triclinic Ba2Mg3Si4 [P-1, no. 2], Ga_Si (site 2 of 4), substituted fraction x = 1/16 | HSE06 | density of states within about 0.4 eV of the Fermi energy: 0.186 states/eV per atom
ThNF [R-3m], (10-10) surface, 3.4 Å film | r²SCAN+SOC | γ_surf: 1.35 J m⁻²
tetragonal YFe4Sn6 [I-42m, no. 121] | r²SCAN | volume per atom: 20.5 A^3/atom
cubic TaO [Pm-3m, no. 221], (110) slab, 9.9 Å thick film | r²SCAN | density of states within about 0.2 eV of the Fermi energy: 0.493 states/eV per atom
tetragonal TiGaAl [I4_1/amd, no. 141], Ti_Al^0, 24-atom cell, μi = μi(pure element) | PBEsol | formation energy E_f: 0.68 eV
orthorhombic WRuCu2Al6 [Amm2, no. 38], Ru_Al^0 (site 1 of 6), 30-atom supercell | r²SCAN | mean outward NN displacement Δr around the defect: 0.010 angstrom | maximum host-atom displacement: 0.246 angstrom
tetragonal CoNi2Al2 [I4/mmm, no. 139] | r²SCAN | formation energy from the elements: -0.47 eV atom⁻¹
tetragonal CdZn4S3Se2 [I-4m2, no. 119], (100) slab, 3.9 Å thick film | r²SCAN | average distance from each atom to its closest neighbor: 2.307 angstrom | slab thickness d between the centres of the outermost atoms: 3.125 angstrom | minimum distance between any two atoms: 2.240 angstrom
rhombohedral Ti3In2 [R-3m, no. 166] | PET-OMat-S (machine-learned potential) | volume per atom: 19.1 A^3/atom
tetragonal Rb4RhO5 [I4, no. 79] | r²SCAN | calculated widest band gap in the vicinity of the Fermi level: 1.026 eV | calculated E_gap (HOMO-LUMO): 1.026 eV
trigonal NaAgCdSe2 [P3m1, no. 156], (11-20) slab, 4.3 Å thick film | HSE06 | calculated bandgap energy: 2.74 eV
trigonal GeSe [P3m1, no. 156] | r²SCAN+rVV10 | volume per atom: 26.3 A^3/atom; vs experiment: GeSe (Pnma): volume = 22.91 Å³/atom (diffraction)
tetragonal TaV2W3 [P4/mmm, no. 123], Mo_W (next to 8 V and 6 W), substituted fraction x = 1/12 | r²SCAN | a: 3.122 angstrom | lattice constant c: 9.375 angstrom | avg. dopant–NN distance (14 neighbors): 2.855 angstrom | volume change per atom: -0.038 %
cubic NaReF6 [Fm-3m, no. 225], (001) slab, 4.2 Å thick film | HSE06 | magnetic moment: 0.25 μB/atom
monoclinic GeBiSbTe4 [P2, no. 3], Sb_Ge^0 (6-fold site), 28-atom cell, μi = μi(pure element) | PBEsol | formation energy E_f: 0.09 eV
orthorhombic Ba3SrSeTe3 [Amm2, no. 38] | r²SCAN (remark: doubtful) | electron band mass: 0.39 m0
trigonal Pb2SnSe2Te [P3m1, no. 156], Sn_Pb^0 (next to 3 Se and 3 Te), 24-atom supercell | HSE06 (remark: doubtful: the cells may differ in a second way, such as a distortion that only some of them made, so their differences needn't come from the stated change) | calculated widest band gap in the vicinity of the Fermi level: 0.345 eV | calculated E_gap (HOMO-LUMO): 0.345 eV
trigonal Mn2N [P-31m, no. 162] | PBEsol | density of states within about 0.4 eV of the Fermi energy: 0.944 states/eV per atom | near-EF spin polarization: 6.95 % | largest atomic spin magnetic moment: 1.672 μB; vs experiment: Mn2N (orthorhombic, Pbcn): ordered moment = 1.6 μB (for Mn, 120 K)
rhombohedral Nb2VWC3 [R3m, no. 160], (11-20) slab, 6.1 Å thick film | optB88-vdW (remark: doubtful: it includes the strain energy of another functional's geometry) | γ_surf: 3.03 J m⁻²
trigonal La2Fe3 [P-3m1, no. 164] | PBEsol+SOC | density of states within about 0.2 eV of the Fermi energy: 1.091 states/eV per atom | largest atomic spin magnetic moment: 1.626 μB | maximum absolute m_orb over all atomic sites: 0.044 μB
rock salt PbS, Ir_Pb, 12.5% Ir substitution | HSE06 | calculated E_gap (HOMO-LUMO): 0.000 eV
orthorhombic InTiF5 [Imm2, no. 44], (010) slab, 13.4 Å thick film | PBEsol | γ_surf: 0.09 J m⁻²
In3SbTe2 [C2/m], Cl substituting for Te, 1 in 10 | PBEsol | a: 7.468 angstrom | unit-cell edge length b: 12.96 angstrom | lattice constant c: 4.330 angstrom | avg. dopant–NN distance (6 neighbors): 3.121 angstrom | volume change per atom: 0.022 %
Nb2VW9 [Immm] | r²SCAN | arithmetic mean of the Voigt and Reuss shear moduli: 125.3 GPa | Young's modulus E in the Hill approximation: 327.8 GPa | ΔE_mix vs. Fm-3m VW3 and Fm-3m NbW3: 9.131 meV per atom | ν (Hill average): 0.308 | vL (polycrystal): 5.246 km/s | speed of sound (shear waves, polycrystal): 2.765 km/s